When CsScInCl6 (P312) is calculated with r²SCAN+rVV10, the volume is 33.9 Å³/atom.
We ran r²SCAN+rVV10 on CsLaSeS (R3m) and found that its volume is 34.0 Å³/atom.
We ran r²SCAN+rVV10 on Bi₂TlRb₃Se₆ (C2/m, #12) and found that its volume is 31.2 Å³/atom.
We ran r²SCAN+rVV10 on B2 cesium chloride and found that its volume is 34.1 Å³/atom. In the lab, CsCl (Pm-3m) shows a volume of 34.84 Å³/atom (diffraction).
We ran r²SCAN+rVV10 on TmCaRbBr₆ (P-31c, #163) and found that its volume is 36.8 Å³/atom.
We ran DFT (r2SCAN) on orthorhombic dysprosium aluminate and found that its volume is 10.1 Å³/atom.
We ran DFT (r2SCAN) on SnPt₃Sr₂ (R-3m, #166) and found that its volume is 21.4 Å³/atom.
When RuSr₃NaO₆ (R-3c, #167) is calculated with DFT (r2SCAN), the volume is 14.0 Å³/atom. In experiments on RuSr3NaO6 (R-3c), the volume is 13.94 Å³/atom (diffraction).